Simulation summary

Ta-W-Ru compound Ta6W5Ru (Immm, No. 71), (001) facet, film 6.8 angstroms in thickness by r²SCAN → theoretical E_gap 0.0 eV
VMo2NbS8 (Cm), neutral Mo vacancy (site 2 of 2), 24-atom cell by HSE06+D3(BJ) (remark: doubtful: the cell, or its vacuum, may be too small for this result) → N(E) within ~0.4 eV of E_F 0.205 states/eV per atom
Ir-Cu-Al compound IrCu2Al3 (P4/mmm, No. 123), neutral Al on the Cu site, 24-atom supercell by r²SCAN → average nearest-neighbor outward relaxation at the defect site 0.024 angstrom, largest host-atom relaxation distance 0.202 angstrom
tin selenide (SnSe3) (P21/m, No. 11), (100) facet, film 5.6 angstroms in thickness by HSE06 → ionization potential 5.1 eV
Na2Ga2SSe3 (C2, No. 5), neutral Ga vacancy defect, 48-atom supercell by PBEsol → total magnetic moment per cell 1 μB, maximum spin magnetic moment on a single atom 0.240 μB
magnesium vanadium iodide (Mg2VI6) (C2/m, No. 12), two-dimensional crystal, 2L by LDA (remark: doubtful) → hole effective mass (harmonic mean over directions) 5.252 mₑ
TiTaFeCo (F-43m), neutral Ta-on-Fe antisite, 32-atom cell by r²SCAN+rVV10 (remark: doubtful) → total magnetic moment per cell 12.74 μB
Ta2V2Cr3W5Mo4 (I-42m, No. 121) by vdW-DF-cx (remark: doubtful: it includes the strain energy of another functional's geometry) → ΔH_mix relative to TaVW4Mo2 (P-4m2) and TaVCr4Mo2 (P-4m2) 39.69 meV/atom
Ru-Fe-Ir compound RuFeIr3 (C2/m, No. 12), (100) facet, film 9.7 angstroms in thickness by LDA → net spin moment 0.4 Bohr magnetons per atom
SrZrGeO5 (C2/c) by r²SCAN+rVV10 → theoretical largest spacing between adjacent energy levels near the Fermi level 4.348 eV, theoretical E_LUMO − E_HOMO 4.348 eV
Co2AlSi2 (P-3m1), Mo substituting for Co, 16.7% Mo by PBEsol+DMFT → largest lasting magnetic moment of any d shell in the paramagnetic regime 0.155 μB, highest instantaneous on-site magnetic moment of the d electrons 1.691 μB
Rb-Na-Au-Bi compound RbNa2Au3Bi2 (R-3m, No. 166), neutral Rb vacancy defect, 32-atom cell, μ_i = μ_i(pure element) by LAK (remark: doubtful: it includes the strain energy of another functional's geometry) → formation energy 1.4 eV
Ca-La-Ir compound CaLaIr (Pnma, No. 62), neutral La vacancy defect, 24-atom cell, μ_i = μ_i(pure element) by HSE06 (remark: doubtful: it includes the strain energy of another functional's geometry) → formation energy 2.7 eV
barium zinc selenide (BaZnSe2) (P42/m, No. 84) by PET-OMat-S (machine-learned potential) → volume per atom 37 Å3/atom
strontium magnesium palladium silicide (Sr2MgPd4Si3) (P-4m2, No. 115), neutral Si on the Pd site (site 1 of 3), 40-atom cell, μ_i = μ_i(pure element) by MS0 (remark: doubtful: it includes the strain energy of another functional's geometry) → formation energy 1.1 eV
potassium gold arsenide (K3Au3As2) (R-3m, No. 166), Pb substituting for Au, 1 of 12 replaced by MACE-MPA-0 (machine-learned potential) → substitution energy E_sub 1.1 eV
Y4Zn3Sn (R-3m) by r²SCAN → volume per atom 24 Å3/atom
Rb5Cl4I (C2/m, No. 12) by PET-OMat-S (machine-learned potential) → formation energy -2.0 eV per atom
Cu4ScInAl2Se8 (Amm2, No. 38) by HSE06 → theoretical E_gap 1.5 eV
Co3Sn4 (R-3m) by r²SCAN+rVV10 → formation energy 0.1 eV per atom
GaAl4As2Sb3 (Cm, No. 8), (010) facet, film 6.3 angstroms in thickness by HISS+SOC → ionization potential 5.6 eV
Sc-Pt-Ag-Zn compound Sc4Pt2AgZn (R-3m, No. 166) by SevenNet-0 (machine-learned potential) → arithmetic mean of the Voigt and Reuss shear moduli 20.25 GPa, Hill-averaged Young's modulus 57.00 GPa, second-order elastic constant C11 139.2 GPa, second-order elastic constant C12 104.1 GPa, second-order elastic constant C13 80.07 GPa, second-order elastic constant C33 124.6 GPa
Nb-Mo compound Nb7Mo5 (Cmmm, No. 65), neutral Mo vacancy defect (next to 4 Mo and 4 Nb), 24-atom supercell by r²SCAN → average nearest-neighbor outward relaxation at the defect site -0.019 angstrom, largest host-atom relaxation distance 0.073 angstrom
orthorhombic tungsten monophosphide, (110) facet, film 8.4 angstroms in thickness by rev-vdW-DF2 → theoretical E_gap 0.0 eV [measured: bulk WP (Pnma): band gap = 0 eV (a metal, no gap)]
Mg-Au-Ag-Al compound MgAu2AgAl2 (P-3m1, No. 164) by HSE06 → N(E) within ~0.2 eV of E_F 0.209 states/eV per atom
Pd-Cu-Zn compound Pd3CuZn (Cmcm, No. 63), (001) facet, film 8.1 angstroms in thickness by HSE06 → theoretical E_gap 0.0 eV
VSn2Se6 (P-31m) by LDA (remark: doubtful: the cells may differ in a second way, such as a distortion that only some of them made, so their differences needn't come from the stated change) → N(E) within ~0.2 eV of E_F 0.480 states/eV per atom
Ca-Y-Rh-Pd compound CaYRhPd (F-43m, No. 216), Au substituting for Pd, 1 of 8 replaced by PBEsol → N(E) within ~0.4 eV of E_F 0.449 states/eV per atom
Fe-Co-Pd compound Fe4Co3Pd (I4/mmm, No. 139), (100) facet, film 9.6 angstroms in thickness by r²SCAN → N(E) within ~0.2 eV of E_F 0.602 states/eV per atom, near-E_F spin polarization -59.95 %, maximum spin magnetic moment on a single atom 3.284 μB
SrAg2SbAs (P4/nmm, No. 129), (100) facet, film 4.6 angstroms in thickness by HSE06 → work function φ 4.4 eV
Mg-Cd-Ta-Cu compound MgCd3Ta4Cu16 (P-43m, No. 215) by PET-OMAD-S (machine-learned potential) → arithmetic mean of the Voigt and Reuss shear moduli 53.75 GPa, Hill-averaged Young's modulus 143.6 GPa, highest Γ-point phonon frequency of the simulation cell 346.1 1/cm, ΔH_mix relative to MgTaCu4 (F-43m) and CdTaCu4 (F-43m) -1.933 meV/atom, Poisson's ratio from the Hill-averaged bulk and shear moduli 0.336, polycrystalline P-wave velocity 4.480 km/s
tetragonal calcium titanium oxide by SCAN (remark: doubtful: it includes the strain energy of another functional's geometry) → formation energy -3.5 eV per atom [measured: CaTiO3 (Pnma): formation enthalpy = -1660.6 kJ/mol (298 K)]